Calculations on La2PbS4 (I-42d) with PBE yield a volume of 24.4 Å³ per atom.

Calculations on AlN (aluminum nitride) (under biaxial strain of -0.75% in the (0001) plane) with MEAM (force field) yield a volume of 10.4 Å³ per atom. In experiments on unstrained AlN (P63mc), the volume is 10.43 Å³/atom (diffraction).